{"formula": "LaCoAl5", "sg": "P4/mmm", "case": "at 3 GPa", "xc": "r2SCAN", "volume [Å³/atom]": 17.9}
{"formula": "Zr4GeC2P", "sg": "P-6m2", "xc": "LAK", "volume [Å³/atom]": 16.6}
{"formula": "CsKZn2P2", "sg": "P-3m1", "xc": "r2SCAN", "volume [Å³/atom]": 26.2}
{"formula": "ZnGaAlS2O2", "sg": "C2", "case": "+2% biaxial strain in the (001) plane", "xc": "HSE06", "volume [Å³/atom]": 17.1}
{"formula": "Ta4CP", "sg": "C2/m", "xc": "r2SCAN", "volume [Å³/atom]": 15.5}
{"formula": "TaAu", "sg": "P4/nmm", "case": "+1.2% uniaxial strain along [100]", "xc": "HSE06", "volume [Å³/atom]": 17.7}
{"formula": "Ir (iridium)", "case": "-2.25% strain applied along the [111] axis", "xc": "r2SCAN", "volume [Å³/atom]": 14.0, "experiment": "unstrained Ir (Fm-3m): volume = 14.15 Å³/atom (diffraction)"}
{"formula": "AgSbS", "sg": "C2/m", "xc": "WC", "remark": "doubtful: it relaxed to a cell whose proportions differ from the given one's by over 8%", "volume [Å³/atom]": 22.6}
{"formula": "A15 Nb3Sn", "sg": "Pm-3n", "xc": "LDA", "volume [Å³/atom]": 17.8, "experiment": "volume = 18.49 Å³/atom (diffraction)"}
{"formula": "ordered In0.2Ga0.8P", "sg": "R3m", "xc": "PBEsol", "volume [Å³/atom]": 21.1}
{"formula": "PtSnHfSe6", "sg": "R3", "case": "biaxial ε∥ = +1.2%, (0001) plane", "xc": "r2SCAN+D3(BJ)", "volume [Å³/atom]": 25.1}
{"formula": "Zr2MoCu", "sg": "Fm-3m", "xc": "r2SCAN+rVV10+SOC", "volume [Å³/atom]": 17.8}
{"formula": "V2MoC2", "sg": "R-3m", "xc": "PET-OMAD-S (machine-learned potential)", "volume [Å³/atom]": 10.5}
{"formula": "Rb4SSe", "sg": "P4/mmm", "xc": "r2SCAN+D4", "volume [Å³/atom]": 40.8}
{"formula": "Rh3Pt", "sg": "Pm-3m", "xc": "TM", "volume [Å³/atom]": 14.0}
{"formula": "2H-tungsten diselenide", "xc": "BEEF-vdW", "volume [Å³/atom]": 22.5, "experiment": "volume = 20.15 Å³/atom (diffraction)"}